PET-OMAD-S (machine-learned potential) predicts that ZnCaAsF (space group P4/nmm) has a G_Hill of 33.25 GPa, a Young's modulus (Voigt–Reuss–Hill average) of 84.83 GPa, an elastic stiffness c11 of 141.0 GPa, an elastic stiffness c12 of 24.86 GPa, an elastic stiffness c13 of 39.34 GPa and an elastic stiffness c33 of 86.62 GPa.

PET-OMat-S (machine-learned potential) predicts that Co₂ZrHfAs₂ (space group P-4m2) has a G_Hill of 81.94 GPa, a Young's modulus (Voigt–Reuss–Hill average) of 206.8 GPa, an elastic stiffness c11 of 253.1 GPa, an elastic stiffness c12 of 94.45 GPa, an elastic stiffness c13 of 86.97 GPa and an elastic stiffness c33 of 260.2 GPa.

PET-OMAD-S (machine-learned potential) gives Pd5AuIn2 (space group I4/mmm) a G_Hill of 52.49 GPa, a Young's modulus (Voigt–Reuss–Hill average) of 141.7 GPa, an elastic stiffness c11 of 228.2 GPa, an elastic stiffness c12 of 102.4 GPa, an elastic stiffness c13 of 139.3 GPa and an elastic stiffness c33 of 193.6 GPa.

SevenNet-l3i5 (machine-learned potential) predicts that BeAgVO4 (space group I-4) has a G_Hill of 25.24 GPa, a Young's modulus (Voigt–Reuss–Hill average) of 66.72 GPa, an elastic stiffness c11 of 103.2 GPa, an elastic stiffness c12 of 47.59 GPa, an elastic stiffness c13 of 45.32 GPa and an elastic stiffness c33 of 82.52 GPa.

PET-OMAD-S (machine-learned potential) gives AgPtMg₂ (space group P4/mmm) a G_Hill of 34.66 GPa, a Young's modulus (Voigt–Reuss–Hill average) of 91.74 GPa, an elastic stiffness c11 of 124.9 GPa, an elastic stiffness c12 of 62.42 GPa, an elastic stiffness c13 of 78.42 GPa and an elastic stiffness c33 of 94.84 GPa.

rVV10 gives As4SeS (space group P-1) a G_Hill of 13.42 GPa, a Young's modulus (Voigt–Reuss–Hill average) of 33.89 GPa and a Poisson's ratio (Voigt–Reuss–Hill average) of 0.263.

PET-OMat-S (machine-learned potential) gives ScMgSe₂ (space group R-3m) a G_Hill of 38.72 GPa, a Young's modulus (Voigt–Reuss–Hill average) of 97.80 GPa, an elastic stiffness c11 of 116.3 GPa, an elastic stiffness c12 of 41.35 GPa, an elastic stiffness c13 of 46.90 GPa and an elastic stiffness c33 of 115.5 GPa.

PET-OMat-S+D3(BJ) (machine-learned potential) predicts that Cu2MnTiS2Se2 (space group Fmm2) (remark: not the ground state) has a G_Hill of 14.44 GPa, a Young's modulus (Voigt–Reuss–Hill average) of 40.74 GPa, a Poisson's ratio (Voigt–Reuss–Hill average) of 0.411, a longitudinal wave speed c_L in a polycrystal of 4.526 km s⁻¹, an aggregate shear-wave velocity V_S of 1.760 km s⁻¹ and an elastic-constant Debye temperature T_D of 218.4 K.

PET-MAD-S 1.6 (machine-learned potential) predicts that Au₅La (space group F-43m) has a G_Hill of 17.09 GPa, a Young's modulus (Voigt–Reuss–Hill average) of 48.79 GPa, an elastic stiffness c11 of 122.4 GPa, an elastic stiffness c12 of 105.7 GPa, an elastic stiffness c44 of 27.50 GPa and a Poisson's ratio (Voigt–Reuss–Hill average) of 0.427.

PET-OMat-S (machine-learned potential) predicts that GaInY₄N₆ (space group P2/m) has a G_Hill of 58.19 GPa, a Young's modulus (Voigt–Reuss–Hill average) of 155.3 GPa, a Poisson's ratio (Voigt–Reuss–Hill average) of 0.334, a longitudinal wave speed c_L in a polycrystal of 6.068 km s⁻¹, an aggregate shear-wave velocity V_S of 3.029 km s⁻¹ and an elastic-constant Debye temperature T_D of 423.7 K.

PET-OMat-S+D3(BJ) (machine-learned potential) gives Al₂La₂SeS₃ (space group Cm) a G_Hill of 41.14 GPa, a Young's modulus (Voigt–Reuss–Hill average) of 102.7 GPa, a max. Γ phonon freq. (computed cell) of 381.9 cm⁻¹, an E_mix (ref. LaAlSe₂ and LaAlS₂, both Pm) of 24.49 meV atom⁻¹, a Poisson's ratio (Voigt–Reuss–Hill average) of 0.248 and a longitudinal wave speed c_L in a polycrystal of 5.095 km s⁻¹.

MACE-MPA-0 (machine-learned potential) predicts that NiMoAs (space group P-62m) has a G_Hill of 67.34 GPa, a Young's modulus (Voigt–Reuss–Hill average) of 184.9 GPa, an elastic stiffness c11 of 336.9 GPa, an elastic stiffness c12 of 198.2 GPa, an elastic stiffness c13 of 205.4 GPa and an elastic stiffness c33 of 296.2 GPa.

When AgGaSe2 (I-42d) is measured, the C11 is 80.1 GPa (inelastic neutron scattering), the C12 is 51.6 GPa (inelastic neutron scattering), the C13 is 52.6 GPa (inelastic neutron scattering) and the C33 is 70.7 GPa (inelastic neutron scattering). PBEsol predicts that chalcopyrite silver selenogallate (space group I-42d) has a G_Hill of 18.55 GPa, a Young's modulus (Voigt–Reuss–Hill average) of 50.50 GPa, an elastic stiffness c11 of 79.06 GPa, an elastic stiffness c12 of 53.80 GPa, an elastic stiffness c13 of 52.13 GPa and an elastic stiffness c33 of 70.97 GPa.

PET-OMat-S (machine-learned potential) gives Zn₃Cd₃MgS₇ (space group R3m) a G_Hill of 22.80 GPa, a Young's modulus (Voigt–Reuss–Hill average) of 60.48 GPa, an elastic stiffness c11 of 91.43 GPa, an elastic stiffness c12 of 40.55 GPa, an elastic stiffness c13 of 37.70 GPa and an elastic stiffness c33 of 108.7 GPa.

rev-vdW-DF2 predicts that PtSe₂I₆ (space group P-1) has a G_Hill of 6.76 GPa, a Young's modulus (Voigt–Reuss–Hill average) of 17.44 GPa and a Poisson's ratio (Voigt–Reuss–Hill average) of 0.290.

MACE-MPA-0+D3(BJ) (machine-learned potential) gives K2CuAuO4 (space group Amm2) a G_Hill of 15.70 GPa, a Young's modulus (Voigt–Reuss–Hill average) of 40.93 GPa, a Poisson's ratio (Voigt–Reuss–Hill average) of 0.304, a longitudinal wave speed c_L in a polycrystal of 3.510 km s⁻¹, an aggregate shear-wave velocity V_S of 1.864 km s⁻¹ and an elastic-constant Debye temperature T_D of 234.5 K.

PET-OMat-S (machine-learned potential) gives Ru₂SrGeAs (space group I4mm) a G_Hill of 54.76 GPa, a Young's modulus (Voigt–Reuss–Hill average) of 132.3 GPa, an elastic stiffness c11 of 184.8 GPa, an elastic stiffness c12 of 55.59 GPa, an elastic stiffness c13 of 37.91 GPa and an elastic stiffness c33 of 92.47 GPa.

MACE-MPA-0 (machine-learned potential) gives PbAlCa₆O₂ (space group Fm-3m) a G_Hill of 34.75 GPa, a Young's modulus (Voigt–Reuss–Hill average) of 84.77 GPa, a max. Γ phonon freq. (computed cell) of 281.1 cm⁻¹, an E_mix (ref. Ca₃AlO and Ca₃PbO, both Pm-3m) of 8.849 meV atom⁻¹, a Poisson's ratio (Voigt–Reuss–Hill average) of 0.220 and a longitudinal wave speed c_L in a polycrystal of 5.180 km s⁻¹.

PBEsol predicts that GaBaSiF (space group P4/nmm) has a G_Hill of 18.02 GPa, a Young's modulus (Voigt–Reuss–Hill average) of 48.37 GPa, an elastic stiffness c11 of 80.30 GPa, an elastic stiffness c12 of 53.06 GPa, an elastic stiffness c13 of 34.37 GPa and an elastic stiffness c33 of 64.31 GPa.

When CsBr (CsCl structure, Pm-3m) is measured, the shear modulus is 8.81 GPa (300 K, Hill average of single-crystal constants, ultrasonic pulse). When CsBr (Pm-3m) is measured, the Young's modulus is 23.4 GPa (polycrystal, 220 K, Hill average computed from single-crystal elastic constants). r2SCAN predicts that rock-salt caesium bromide (space group Fm-3m) has a G_Hill of 5.40 GPa, a Young's modulus (Voigt–Reuss–Hill average) of 14.12 GPa, an elastic stiffness c11 of 29.68 GPa, an elastic stiffness c12 of 3.44 GPa, an elastic stiffness c44 of 2.69 GPa and a max. Γ phonon freq. (computed cell) of 77.34 cm⁻¹.

PET-OMAD-S+D3(BJ) (machine-learned potential) predicts that Mg₂Cd₂S₃Te (space group R3m) has a G_Hill of 14.96 GPa, a Young's modulus (Voigt–Reuss–Hill average) of 41.09 GPa, an elastic stiffness c11 of 76.97 GPa, an elastic stiffness c12 of 44.92 GPa, an elastic stiffness c13 of 38.86 GPa and an elastic stiffness c33 of 88.02 GPa.

PET-OMAD-S (machine-learned potential) gives Cu₄PtBa (space group P-6m2) a G_Hill of 34.77 GPa, a Young's modulus (Voigt–Reuss–Hill average) of 93.08 GPa, an elastic stiffness c11 of 123.8 GPa, an elastic stiffness c12 of 72.25 GPa, an elastic stiffness c13 of 78.04 GPa and an elastic stiffness c33 of 173.2 GPa.

PET-MAD-S 1.6 (machine-learned potential) predicts that AgCd₂BaGe (space group I4mm) has a G_Hill of 23.90 GPa, a Young's modulus (Voigt–Reuss–Hill average) of 61.66 GPa, an elastic stiffness c11 of 79.76 GPa, an elastic stiffness c12 of 18.06 GPa, an elastic stiffness c13 of 41.76 GPa and an elastic stiffness c33 of 86.54 GPa.

SevenNet-l3i5 (machine-learned potential) predicts that Rb₂AsOF₅ (space group I4mm) has a G_Hill of 6.42 GPa, a Young's modulus (Voigt–Reuss–Hill average) of 16.71 GPa, an elastic stiffness c11 of 22.98 GPa, an elastic stiffness c12 of 10.20 GPa, an elastic stiffness c13 of 9.73 GPa and an elastic stiffness c33 of 20.88 GPa.

MACE-MPA-0 (machine-learned potential) predicts that Na2HfSO6 (space group R-3) has a G_Hill of 85.49 GPa, a Young's modulus (Voigt–Reuss–Hill average) of 220.2 GPa, an elastic stiffness c11 of 298.2 GPa, an elastic stiffness c12 of 126.5 GPa, an elastic stiffness c13 of 107.7 GPa and an elastic stiffness c33 of 279.5 GPa.

PET-MAD-S 1.6 (machine-learned potential) gives ZnCd₂Mg₂S₅ (space group I-4m2) a G_Hill of 20.37 GPa, a Young's modulus (Voigt–Reuss–Hill average) of 55.08 GPa, an elastic stiffness c11 of 95.71 GPa, an elastic stiffness c12 of 34.00 GPa, an elastic stiffness c13 of 54.53 GPa and an elastic stiffness c33 of 79.99 GPa.

PET-OMAD-S (machine-learned potential) gives HfNb3 (space group P4/mmm) a G_Hill of 17.32 GPa, a Young's modulus (Voigt–Reuss–Hill average) of 49.73 GPa, an elastic stiffness c11 of 151.5 GPa, an elastic stiffness c12 of 123.1 GPa, an elastic stiffness c13 of 112.6 GPa and an elastic stiffness c33 of 159.6 GPa.

GFN1-xTB (tight binding) gives Sn2Ge3Si3 (space group Cm) a G_Hill of 30.37 GPa, a Young's modulus (Voigt–Reuss–Hill average) of 80.14 GPa, a max. Γ phonon freq. (computed cell) of 371.2 cm⁻¹, an E_mix (ref. Ge₅Si₃ and Sn₅Si₃, both Cm) of -159.2 meV atom⁻¹, a Poisson's ratio (Voigt–Reuss–Hill average) of 0.319 and an empirically predicted hardness H_V of 4.586 GPa.

PET-OMat-S (machine-learned potential) gives NiTaGe (space group P6₃mc) a G_Hill of 84.54 GPa, a Young's modulus (Voigt–Reuss–Hill average) of 218.8 GPa, an elastic stiffness c11 of 294.8 GPa, an elastic stiffness c12 of 134.9 GPa, an elastic stiffness c13 of 113.7 GPa and an elastic stiffness c33 of 283.3 GPa.

SevenNet-0 (machine-learned potential) predicts that RhLaF₆ (space group R-3) has a G_Hill of 12.59 GPa, a Young's modulus (Voigt–Reuss–Hill average) of 29.17 GPa, an elastic stiffness c11 of 26.07 GPa, an elastic stiffness c12 of -1.57 GPa, an elastic stiffness c13 of 13.94 GPa and an elastic stiffness c33 of 42.49 GPa.

PET-OMAD-S (machine-learned potential) predicts that ZnHgCd₂Te₄ (space group P-4m2) has a G_Hill of 15.09 GPa, a Young's modulus (Voigt–Reuss–Hill average) of 40.44 GPa, an elastic stiffness c11 of 65.06 GPa, an elastic stiffness c12 of 24.25 GPa, an elastic stiffness c13 of 36.47 GPa and an elastic stiffness c33 of 54.77 GPa.

PET-OMAD-S (machine-learned potential) gives VGeSi (space group I4mm) a G_Hill of 114.8 GPa, a Young's modulus (Voigt–Reuss–Hill average) of 277.3 GPa, an elastic stiffness c11 of 239.8 GPa, an elastic stiffness c12 of 143.4 GPa, an elastic stiffness c13 of 81.41 GPa and an elastic stiffness c33 of 332.3 GPa.